Formula; Symmetry; System; Method; Remark; Result; experiment
MnWPAs; P3m1; -; MACE-MPA-0 (machine-learned potential); not the ground state; formation enthalpy -0.26 eV atom⁻¹; -
LaScO3; P3m1; -; DFT (LDA); -; "lattice parameter along the a axis 3.656 angstrom; cell parameter along the c axis 5.685 angstrom; crystallographic density Dx 5.850 g/cm³; mean distance to the closest neighbouring atom 2.165 angstrom"; LaScO3 (perovskite, Pnma): density 5.786 g/cm³ (from unit-cell volume)
α-BeCl₂; -; (100) in-plane biaxial strain of +1%; GW (G₀W₀@PBE); -; theoretical direct gap Eg,dir 9.385 eV; -
YSc₂InN₄; #160; (0001)-plane biaxial strain: +1.5%, cell clamped out of plane; DFT (r2SCAN); -; average electron effective mass 0.46 m_0; -
PrFe₃Ge₂; #191; -; DFT-PBE; -; "lattice parameter along the a axis 5.350 angstrom; cell parameter along the c axis 3.871 angstrom"; -
WMo₅N₆; #164; shear strain of +6.75% between the [0001] and [11-20] directions; PET-OMAD-S (machine-learned potential); -; "ΔE vs. the undeformed cell 40.78 meV/atom; tangential stress 19.82 GPa"; -
Hf3TiN4; Cmmm; +2% biaxial strain in the (100) plane; DFT (r2SCAN); -; "lattice parameter along the a axis 6.213 angstrom; unit cell dimension b 9.094 angstrom; cell parameter along the c axis 3.222 angstrom; crystallographic density Dx 11.66 g/cm³; mean distance to the closest neighbouring atom 2.236 angstrom; d_min(Hf–first shell) 2.238 angstrom"; -
B₄N₃P; #44; -; PET-OMAD-S (machine-learned potential); doubtful: it includes the strain energy of another functional's geometry; formation enthalpy -0.55 eV atom⁻¹; -
Ni₃Cd₃Te₄; #6; (010) in-plane biaxial strain of -0.8%; PET-OMat-S (machine-learned potential); -; "ΔE vs. the undeformed cell 0.591 meV/atom; mean biaxial stress (tension positive) -0.498 GPa"; -
rock-salt ZnO; Fm-3m; -; r2SCAN+rVV10; -; average electron effective mass 0.21 m_0; ZnO (P63mc): electron mass 0.28 m_e (density-of-states)
NbN; #186; -; DFT-PBE; -; "near-Fermi-level density of states (DOS, window half-width ≈ 0.2 eV) 0.298 states/eV per atom; Fermi-surface average of vF 3.185 10⁵ m/s; shear modulus (VRH average) 48.18 GPa; Hill-averaged Young's modulus 134.9 GPa; relative energy vs. the P63/mmc polymorph 360.6 meV/atom; VRH Poisson's ratio 0.400"; "NbN (hexagonal epsilon, P63/mmc): shear modulus 201 GPa (ceramic, 300 K, ultrasonic measurements); NbN (hexagonal epsilon-NbN, P63/mmc): Poisson's ratio 0.272 (ceramic, 300 K, ultrasonic interferometry); NbN (hexagonal): Young's modulus 480 GPa"
cubic perovskite SrHfO₃; -; -; rSCAN; doubtful; mh* (harmonic average over directions) 1.244 m_0; -
rock-salt CsBr; Fm-3m; -; DFT (LDA); -; average electron effective mass 0.34 m_0; -
Ti2NBr; Pmm2; +0.75% biaxial strain in the (001) plane; MACE-MPA-0 (machine-learned potential); -; atomic volume 14.6 Å3/atom; -
NbGa₃; #139; -; MS2; -; theoretical energy gap 0.00 eV; -
Bi₂TeI₂; -; 2D slab; PBE+D3; -; near-Fermi-level density of states (DOS, window half-width ≈ 0.2 eV) 0.553 states/eV per atom; -